With PBE, we obtain for delafossite CuAlO2 (R-3m, no. 166) an average volume per atom of 10 Å3/atom. In experiments on it, the volume is 10.04 Å³/atom (diffraction). With SevenNet-0 (machine-learned potential), we obtain for potassium aluminum titanium oxide (KAlTi2O6) (Pmm2, no. 25) (remark: doubtful: it relaxed to a cell whose proportions differ from the given one's by over 8%) an average volume per atom of 15 Å3/atom. With PET-OMAD-S (machine-learned potential), we obtain for spinel CoNi2S4 (Fd-3m, no. 227) (biaxial ε_∥ = +2.4%, (001) plane) an average volume per atom of 14 Å3/atom. With SevenNet-l3i5 (machine-learned potential), we obtain for CoAl intermetallic (P2_13, no. 198) (uniaxial [001] strain of +0.5%) an average volume per atom of 12 Å3/atom.